Calculated properties

GGA-PBEsol run on trigonal InGaAlP₃ (indium gallium aluminum phosphide) (space group P3m1, trigonal) finished: lattice constant a = 3.952 Å, lattice constant c = 9.724 Å
r²SCAN run on beta-HgS (space group F-43m) finished: lattice constant a = 5.937 Å [experiment: a = 5.852 Å (β)]
PBE+D3(BJ) run on trigonal HfSe₂ (hafnium selenide) (space group P3̄m1, trigonal), Br_Se, 12.5% Br doping, -0.75% biaxial strain in the (0001) plane finished: lattice constant a = 3.687 Å, lattice constant c = 6.160 Å, mean distance from the doped site to its 3 nearest neighbours = 2.771 Å, change in volume per atom = 1.036 %
GGA-PBEsol run on rhombohedral ordered Sc₀.₈In₀.₂N (space group R3̄m, rhombohedral) finished: lattice constant a = 3.193 Å, lattice constant c = 38.78 Å
GGA-PBE run on monoclinic NbSb₂ (niobium antimonide) (space group C2/m, monoclinic), W_Nb, W doping level: 25% finished: lattice constant a = 10.29 Å, lattice constant b = 3.677 Å, lattice constant c = 8.334 Å, mean distance from the doped site to its 9 nearest neighbours = 2.921 Å, change in volume per atom = -1.275 %
GGA-PBEsol run on Heusler LiAg₂Sn finished: lattice constant a = 6.529 Å, density = 8.149 g/cm³, mean distance to the nearest neighbour = 2.827 Å, shortest distance between two atoms = 2.827 Å [experiment: a = 6.592 Å (293 K, diffraction)]
r²SCAN run on hexagonal La-Sn compound La₅Sn₃ (space group P6₃/mcm, hexagonal), Ga_Sn, Ga doping level: 8.33% finished: lattice constant a = 9.479 Å, lattice constant c = 7.098 Å, mean distance from the doped site to its 11 nearest neighbours = 3.540 Å, change in volume per atom = -0.586 %
r²SCAN run on TiSb2 (space group I4/mcm), Zr substituting for Ti, 1 in 8 finished: lattice constant a = 6.722 Å, lattice constant c = 5.861 Å, mean distance from the doped site to its 10 nearest neighbours = 2.990 Å, change in volume per atom = 1.680 %
GGA-PBEsol run on stannite-type CuZn₂GaS₄, Si_Ga, 1/4 substitution finished: lattice constant a = 5.336 Å, lattice constant c = 10.57 Å, mean distance from the doped site to its 4 nearest neighbours = 2.293 Å, change in volume per atom = 0.360 %
GGA-PBE run on monoclinic In₃Al₂PAs₄ (space group Cm, monoclinic) finished: lattice constant a = 13.95 Å, lattice constant b = 4.211 Å, lattice constant c = 10.29 Å, density = 4.598 g/cm³, mean distance to the nearest neighbour = 2.502 Å, β of the conventional cell = 119.4 °
r²SCAN run on orthorhombic TaNbCN (space group Pmm2, orthorhombic) finished: lattice constant a = 2.864 Å, lattice constant b = 3.001 Å, lattice constant c = 10.37 Å
GGA-PBEsol run on monoclinic IrCoGeSi (space group P2₁, monoclinic) finished: lattice constant a = 4.592 Å, lattice constant b = 4.705 Å, lattice constant c = 4.700 Å